Computed values

AgCa2Sn4Zn3 (#115), Mössbauer hyperfine parameters of 119Sn / r²SCAN / mean isomer shift against CaSnO3 or SnO2 2.03 mm/s
Ag5O6Pb2 (#162) / r²SCAN / volume 15 Å³/atom; vs measured: volume 15.13 Å³/atom (diffraction)
In3MoPt12 (#123) / r²SCAN / plasma frequency 2.83 eV / rms Fermi velocity 2.96 ×10⁵ m/s / resistivity times mean free path 20.2 ×10⁻¹⁶ Ω m² / lowest plasma frequency 2.05 eV / highest plasma frequency 3.16 eV / resistivity times mean free path along best axis 16.6 ×10⁻¹⁶ Ω m²
AgAu4Mg2Zn (#123) / r²SCAN / states at Fermi level with spin-orbit coupling 0.26 per eV per atom
Al5LaNiPd (#44) / r²SCAN / states at the Fermi level 0.30 per eV per atom
RbSi (P-43n) / r²SCAN / distance to the next valence band 0.00 eV
InLiO4Pb (#74) / r2SCAN shifted to the HSE06 gap / refractive index at long wavelengths 1.99 / electronic permittivity 3.97 / refractive index at 589 nm 2.06 / birefringence at long wavelengths 0.048 / birefringence at 589 nm 0.054 / onset of direct absorption at 1 per μm 3.36 eV
Cu3O12Pt4 (#204) / r²SCAN / formation energy -0.6 eV/atom
RuTa3 (#223) / r²SCAN / electrons per atom (filled shells, Ta 5d) 4.0 / band centre from the Fermi level (filled shells, Ta 5d) -2.25 eV / electrons per atom (filled shells, Ru 4d) 7.2 / band centre from the Fermi level (filled shells, Ru 4d) -2.69 eV
NiPdPt4 (#123) / r²SCAN / interband ε2 (3 eV) 11 / interband ε2 (5 eV) 4.8
Fe3GeTe2 (iron germanium telluride) (#194) / r2SCAN+rVV10 (remark: metallic, and in good metals electrons carry most of the heat) / bulk over shear modulus 2.24 / longitudinal sound speed 3.42 km/s / transverse sound speed 1.81 km/s / mean sound speed 2.02 km/s / Debye temperature 224 K / minimum lattice thermal conductivity 0.54 W/(m K)
MgAu5Te (P4/mmm) / r²SCAN / reflectance (450 nm) 57 % / reflectance (550 nm) 61 % / reflectance (633 nm) 64 % / reflectance (650 nm) 66 %
FeSb2Tm6 (#189) / r2SCAN+rVV10 / resistivity times mean free path along worst axis 38.3 ×10⁻¹⁶ Ω m² / spin polarisation of current 40 %
Na2O3U (#12) / r2SCAN+U / nearest neighbours (U–O) 2.26 Å / nearest neighbours (Na–O) 2.41 Å
PbCl2-type thorium(IV) oxide / r²SCAN / bulk over shear modulus 2.40 / longitudinal sound speed 4.98 km/s / transverse sound speed 2.58 km/s / mean sound speed 2.89 km/s / Debye temperature 359 K / minimum lattice thermal conductivity 0.98 W/(m K); vs measured: ThO2 (Fm-3m): longitudinal speed of sound 6.02 km/s (298 K), Debye temperature 393 K (overall characteristic temperature, neutron diffraction); ThO2 (fluorite, Fm-3m): transverse speed of sound 3.12 km/s (polycrystal)
AsPt8Zn2 (#123) / r²SCAN / unscreened plasma energy of free electrons 4.65 eV / least unscreened plasma energy over polarisations 4.38 eV / lowest plasmon 23.48 eV / plasmonic quality −ε1/ε2 at 633 nm 0.35 / sunlight absorbed by an opaque piece 33 % / daylight through a 10 nm film 14 %
NpO12Pu3Rb4 (#71) / r²SCAN / energy above hull 49 meV/atom / cohesive energy 5.39 eV/atom / density 7.71 g/cm³ / formation energy with spin-orbit coupling -2.886 eV/atom
Au4PdZr (#12) / r²SCAN / electrons per atom (filled shells, Zr 4d) 3.1 / band centre from the Fermi level (filled shells, Zr 4d) -3.13 eV / electrons per atom (filled shells, Pd 4d) 9.4 / band centre from the Fermi level (filled shells, Pd 4d) -2.77 eV / electrons per atom (filled shells, Au 5d) 9.6 / band centre from the Fermi level (filled shells, Au 5d) -4.84 eV
La4N5Zr (#79) / r²SCAN / plasma frequency 2.77 eV / rms Fermi velocity 4.95 ×10⁵ m/s / resistivity times mean free path 32.7 ×10⁻¹⁶ Ω m² / lowest plasma frequency 2.56 eV / highest plasma frequency 3.16 eV / resistivity times mean free path along best axis 24.4 ×10⁻¹⁶ Ω m²
ZrV(PO4)3 (R3c) / r2SCAN shifted to the HSE06 gap / refractive index at long wavelengths 1.97 / electronic permittivity 3.88 / refractive index at 589 nm 2.17 / birefringence at long wavelengths 0.061 / birefringence at 589 nm 0.098 / onset of direct absorption at 1 per μm 2.64 eV
Ba2EuO6Pa (#14) / r²SCAN / mean Bader charge (Ba) 1.57 e / mean Bader charge (Eu) 2.06 e / mean Bader charge (Pa) 2.88 e / mean Bader charge (O) -1.35 e
La2PdPt3As4 (P-4m2) / r²SCAN / plasma frequency 3.82 eV / rms Fermi velocity 6.64 ×10⁵ m/s / resistivity times mean free path 23.1 ×10⁻¹⁶ Ω m² / lowest plasma frequency 2.62 eV / highest plasma frequency 4.30 eV / resistivity times mean free path along best axis 18.0 ×10⁻¹⁶ Ω m²
Sr3IrO6 (P21/c) / r²SCAN / distance to the next valence band of its spin 0.05 eV
K4O12Pa3U (#229) / r²SCAN / magnetisation 0.036 T
Hf2NiSi2 (#12) / r²SCAN / volume 15 Å³/atom
B2Ge2O5 (#1) / r²SCAN / shear modulus 31.6 GPa / Young's modulus 78.1 GPa / Poisson ratio 0.24 / density 3.73 g/cm³ / hydrostatic bulk modulus 47.1 GPa / universal anisotropy index 2.4
Ga3Ir2Ti3 (#189) / r²SCAN / plasma frequency 2.12 eV / rms Fermi velocity 3.25 ×10⁵ m/s / resistivity times mean free path 37.5 ×10⁻¹⁶ Ω m² / lowest plasma frequency 1.68 eV / highest plasma frequency 2.79 eV / resistivity times mean free path along best axis 24.1 ×10⁻¹⁶ Ω m²
PdRh2Ta (#123) / r²SCAN / volume 15 Å³/atom
NaRb2Se4V (#70) / r2SCAN + spin-orbit coupling / valence spin splitting 0.00 meV / valence spin splitting coefficient α 0.00 eV Å / conduction spin splitting 0.00 meV / conduction spin splitting coefficient α 0.00 eV Å
Ge4Pd4Sr3 (#217) / r²SCAN / interband ε2 (3 eV) 8.2 / interband ε2 (5 eV) 6.3
AuS2Sc (#166) / HSE / calculated band gap 2.1 eV
Ge2Ru (#12), Mössbauer hyperfine parameters of 99Ru / r²SCAN / isomer shift against Ru metal (Ru) -0.45 mm/s / quadrupole coupling (Ru) 0.64 mm/s / field gradient Vzz (Ru) 8.20 ×10²¹ V/m² / field gradient's asymmetry (Ru) 0.77